Crystal; Symmetry; Method; Remark; Result; measured
A15 Zr3Pb; -; r2SCAN; -; net magnetic moment μ 0.26 μ_B/atom; -
Fe3 Mn1 N4; P-43m, No. 215; r2SCAN; -; "ρ_calc 5.32 g/cm³; E_compound − E_competing phases 43 meV per atom; crystal binding energy relative to isolated atoms 4.76 eV per atom; density of states at the Fermi level 0.32 per eV per atom"; -
Ca2LuRuO6; P42/n; r2SCAN; -; "maximum local moment m_max 1.58 μ_B; magnetisation μ0M 0.00 T; energy by which FM order is favored over the best competing order -36 meV per magnetic atom"; -
ZrVF6; Fm-3m; PBEsol; -; ρ_calc 3.22 g/cm³; -
Cs2 Ni1 O5 Rb2; P-1, No. 2; r²SCAN+U; the magnetic order is undecided; net magnetic moment μ 0.10 μ_B/atom; -
antifluorite Na2Se; -; r2SCAN; -; volume per atom 26.0 Å³ per atom; volume = 26.31 Å³/atom (diffraction)
Hf1 N2 Ta2; R-3m, No. 166; r2SCAN; -; "shear modulus μ 88.8 GPa; Young's modulus of elasticity 241 GPa"; -
D022 TiAl3; I4/mmm; PBE; -; "ρ_calc 3.36 g/cm³; E_compound − E_competing phases 6 meV per atom; crystal binding energy relative to isolated atoms 4.29 eV per atom; density of states at the Fermi level 0.43 per eV per atom"; density = 3.45 g/cm³ (D0_22)
Al1 S6 Tm3; R3, No. 146; r2SCAN; -; ρ_calc 5.14 g/cm³; -
Cl1 Mn1; R-3m, No. 166; r2SCAN; -; volume per atom 21.6 Å³ per atom; -
Ac1 F3; P6_3/mmc, No. 194; r²SCAN+rVV10; -; "shear modulus μ 40 GPa; Young's modulus of elasticity 106 GPa"; -
RbNa5As2; Immm; HSEsol; -; volume per atom 31.3 Å³ per atom; -
half-Heusler LiCaP; -; an optimally tuned hybrid (PBE-based); -; "calculated smallest vertical gap minus fundamental gap at the optimally tuned hybrid level 0.34 eV; SR exact-exchange weight from optimal tuning 27.4 %; ⟨r²⟩ − ⟨r⟩² of the Wannier function used for tuning 3.00 Å²"; -
MnFe2TiO6; R3; r²SCAN+U; -; volume per atom 10.5 Å³ per atom; -
B10 C2 V5; Amm2, No. 38; r2SCAN; -; formation energy -0.53 eV per atom; -
F6 Pt1 Rb2; P-3m1, No. 164; r²SCAN+rVV10; -; "ρ_calc 5.66 g/cm³; E_compound − E_competing phases -79 meV per atom; crystal binding energy relative to isolated atoms 3.88 eV per atom"; -
Ge2 Pd2 U1; I4/mmm, No. 139; r²SCAN+rVV10; -; formation energy -0.59 eV per atom; -
As1 H6 Li1 O6; P3, No. 143; r²SCAN+rVV10; -; calculated Eg 4.71 eV; -
Cr2 Os1 Si2 V3; P-4m2, No. 115; r2SCAN; -; volume per atom 12.7 Å³ per atom; -
Au1 Bi1 K2; Cmcm, No. 63; r²SCAN+rVV10; -; "ρ_calc 5.84 g/cm³; E_compound − E_competing phases -23 meV per atom; crystal binding energy relative to isolated atoms 2.53 eV per atom"; -
Rb2GeF6; P-3m1; r2SCAN; -; formation energy -3.01 eV per atom; -
Cl1 Co1 I1; I2_12_12_1, No. 24; r²SCAN+U; -; calculated minimum direct band gap 2.71 eV; -
Na2WTcO6; R3; r²SCAN+rVV10; -; "ρ_calc 5.70 g/cm³; E_compound − E_competing phases 78 meV per atom; crystal binding energy relative to isolated atoms 5.53 eV per atom"; -
Co3 I8 Li2; R-3m, No. 166; r²SCAN+U; -; calculated minimum direct band gap 2.04 eV; -